{"compound": "θ-Al2O3", "method": "PBE+D3", "effective mass of electrons [m_e]": 0.38}
{"compound": "HgIn", "space_group": "R-3m", "system": "-1.5% biaxial strain in the (0001) plane", "method": "PBE", "mean density of states in a window of roughly ±0.2 eV centred on E_F [states/eV per atom]": 0.442, "average v_F [10⁵ m/s]": 12.08, "mean in-plane stress σ_∥ (positive = tensile) [GPa]": -0.475}
{"compound": "orthorhombic TaNb3N4", "space_group": "Pmm2", "system": "-2% biaxial strain in the (001) plane", "method": "PBE", "cell length a [Å]": 2.920, "lattice parameter b [Å]": 5.469, "unit-cell edge length c [Å]": 5.229, "D_calc [g/cm³]": 10.25, "average distance from each atom to its closest neighbor [Å]": 2.185, "shortest Nb–X distance (X in the first shell) [Å]": 2.183}
{"compound": "tetragonal KMgAs", "space_group": "P4/nmm", "method": "PBEsol", "D_calc [g/cm³]": 2.909, "average distance from each atom to its closest neighbor [Å]": 2.954, "cell length a [Å]": 4.524, "unit-cell edge length c [Å]": 7.716, "mean bond length between the As site and its 4 nearest neighbours [Å]": 2.712, "measured": "a = 4.546, c = 7.716 Å"}
{"compound": "rhombohedral FeF3", "space_group": "R-3c", "method": "CHGNet 0.3.0 (machine-learned potential)", "remark": "not the ground state", "mean atomic volume [Å3/atom]": 13.5, "measured": "volume 12.98 Å³/atom (diffraction)"}
{"compound": "Na3MnCPO7", "space_group": "P21/m", "system": "-1.6% uniaxial strain along [010]", "method": "PBEsol", "calculated band gap [eV]": 1.88}
{"compound": "Ge2Sc2Te5", "space_group": "P-3m1", "system": "P-3m1 order with 14% unlike pairs", "method": "LDA", "remark": "doubtful: it includes the strain energy of another functional's geometry", "energy per atom referenced to the P-3m1-ordered phase with 29% unlike pairs [meV per atom]": -8.473}
{"compound": "Sr2GaNbN4", "space_group": "P4mm", "system": "on the lattice of Sr2GaVN4", "method": "PBEsol", "average distance from each atom to its closest neighbor [Å]": 2.031, "average Nb-site bond length (first coordination sphere) [Å]": 1.849}
{"compound": "monoclinic Li2CoGeO4", "space_group": "P2/m", "system": "+2% uniaxial strain along [010]", "method": "SCAN", "highest spin magnetic moment among all atomic sites [Bohr magnetons]": 2.643}
{"compound": "trigonal Co3Ni2Ru", "space_group": "P-3m1", "method": "SevenNet-l3i5 (machine-learned potential)", "C44 [GPa]": 63.87, "Poisson's ratio (Voigt–Reuss–Hill average)": 0.352, "polycrystalline longitudinal sound velocity [km/s]": 5.968, "v_t (polycrystal) [km/s]": 2.849, "elastic Debye temperature θ_D [K]": 423.2}
{"compound": "tetradymite-type Sb2SeTe2", "system": "+1.5% biaxial strain in the (0001) plane", "method": "PBE+D3(BJ)", "remark": "without LO-TO splitting", "ω_max(Γ) [cm^-1]": 175, "measured": "unstrained Sb2SeTe2 (rhombohedral tetradymite-type, R-3m): highest zone-centre phonon 168 cm⁻¹ (300 K, polarised micro-Raman)"}
{"compound": "In2Ga5As2Sb5", "space_group": "Cm", "method": "PET-OMat-S (machine-learned potential)", "remark": "without LO-TO splitting", "ω_max(Γ) [cm^-1]": 224}
{"compound": "Li2TaNbS6", "space_group": "R3", "system": "-1% biaxial strain in the (0001) plane", "method": "PBE", "cell length a [Å]": 6.251, "unit-cell edge length c [Å]": 17.05, "D_calc [g/cm³]": 4.145, "average distance from each atom to its closest neighbor [Å]": 2.365, "shortest Ta–X distance (X in the first shell) [Å]": 2.328, "longest Ta–neighbour distance in the first coordination sphere [Å]": 2.599}
{"compound": "rhombohedral Ta3NbCo8", "space_group": "R3m", "system": "no spin", "method": "PBE", "calculated band gap [eV]": 0.00}
{"compound": "SnGeC8", "space_group": "R3m", "method": "r2SCAN", "remark": "doubtful: it includes the strain energy of another functional's geometry", "E_form [eV per atom]": 1.14}
{"compound": "SC16 CuBr", "method": "GFN1-xTB (tight binding)", "minimum optical phonon frequency ω_min at the Γ point (imaginary modes negative) [cm^-1]": 39.83}
{"compound": "rhombohedral NbSiC2", "space_group": "R3m", "system": "-0.75% uniaxial strain along [1-100]", "method": "PBEsol", "mean density of states in a window of roughly ±0.2 eV centred on E_F [states/eV per atom]": 0.460, "average v_F [10⁵ m/s]": 3.416, "E_strained − E_unstrained [meV per atom]": 0.807, "longitudinal stress in uniaxial tension (+) or compression (−) [GPa]": -2.341}
{"compound": "trigonal RuRhCo2", "space_group": "P3m1", "system": "-1.5% biaxial strain in the (0001) plane", "method": "PET-OMat-S (machine-learned potential)", "mean atomic volume [Å3/atom]": 12.3}
{"compound": "orthorhombic Fe2PtNi9", "space_group": "Cmmm", "method": "PBEsol", "magnetic moment per atom [μB per atom]": 0.96}
{"compound": "wurtzite MgSe", "method": "PBEsol", "remark": "without LO-TO splitting", "ω_max(Γ) [cm^-1]": 289}
{"compound": "orthorhombic La3Ni2Sn7", "space_group": "Cmmm", "method": "PBE", "cell length a [Å]": 4.654, "lattice parameter b [Å]": 27.83, "unit-cell edge length c [Å]": 4.648}
{"compound": "InBr", "space_group": "Cmcm", "system": "+1% uniaxial strain along [100]", "method": "LDA", "calculated minimum direct band gap [eV]": 0.870, "measured": "unstrained InBr (Cmcm): smallest direct gap 2.33 eV (2 K, polarised reflection)"}
{"compound": "tetragonal Sr2HfSnO6", "space_group": "I4/m", "system": "-1.5% biaxial strain in the (001) plane, other dimensions held", "method": "PBEsol", "average distance from each atom to its closest neighbor [Å]": 2.144, "shortest O–X distance (X in the first shell) [Å]": 2.034, "longest O–neighbour distance in the first coordination sphere [Å]": 2.059}
{"compound": "rhombohedral NbRu11", "space_group": "R32", "method": "PET-MAD-S 1.6 (machine-learned potential)", "remark": "without LO-TO splitting", "ω_max(Γ) [cm^-1]": 229}